Computed values

bixbyite Gd2O3 by optB88-vdW => volume 15.9 Å³ per atom [experimental value: volume = 15.70 Å³/atom (diffraction)]
AuTeI (#14) by BLYP (remark: it relaxed far from the starting structure) => volume 67.9 Å³ per atom [experimental value: volume = 32.36 Å³/atom (diffraction)]